DFT results

hexagonal SnSeS in P63mc, hexagonal by r2SCAN+rVV10 -> computed band gap 1.04 eV; vs measured: SnSeS (alloy, P-3m1): band gap 1.59 eV (nanostructure, diffuse reflectance)
tetragonal CsLi2Cd2Cl7 in I4/mmm, tetragonal by r2SCAN+rVV10 -> mean Bader charge on cesium atoms 0.88 e, mean Bader charge on lithium atoms 0.92 e, mean Bader charge on cadmium atoms 1.23 e, mean Bader charge on chlorine atoms -0.74 e
cubic Er6Zn23Ge in Fm-3m, cubic by r2SCAN -> λ_dip (reflectance) 480 nm, reflectance at the local minimum of the reflection spectrum 55 %
LaPt2Ga in Pnma by r2SCAN -> cell volume per atom 20.8 Å3/atom
La3MgAl2 in P-3m1 by r2SCAN -> elastic shear modulus 27.6 GPa, Young's modulus of elasticity 68.6 GPa, Poisson's ratio ν 0.24, theoretical density 4.75 g/cc, bulk modulus under hydrostatic loading 44.1 GPa, A_U 1.8
monoclinic LaZrTe3 in C2/m, monoclinic by r2SCAN+rVV10 -> net spin moment 0.00 μB per atom
tetragonal Zr3Cu in P4/mmm, tetragonal by r2SCAN -> bulk modulus K 106 GPa
trigonal CrTeSe in P3m1, trigonal by r2SCAN+rVV10 -> absorption cross section per unit volume of a small sphere in water from 400 to 700 nm 15 μm²/μm³, absorption cross section per unit volume of a small sphere in water from 700 to 1350 nm 10 μm²/μm³
CoZn7 in Fm-3m by r2SCAN -> cell volume per atom 13.3 Å3/atom
Fe3Co4 in R-3m by r2SCAN -> cell volume per atom 11.3 Å3/atom
orthorhombic Y2Mg3In3 in Pmmm, orthorhombic by r2SCAN -> DOS at the Fermi level 0.42 per eV per atom
orthorhombic Ba4CuAg3 in Pmm2, orthorhombic by r2SCAN -> Fermi-level DOS projected onto Ba 5d orbitals (per eV per Ba atom) 0.98, Fermi-level DOS projected onto Cu 3d orbitals (per eV per Cu atom) 0.054, Fermi-level DOS projected onto Ag 4d orbitals (per eV per Ag atom) 0.029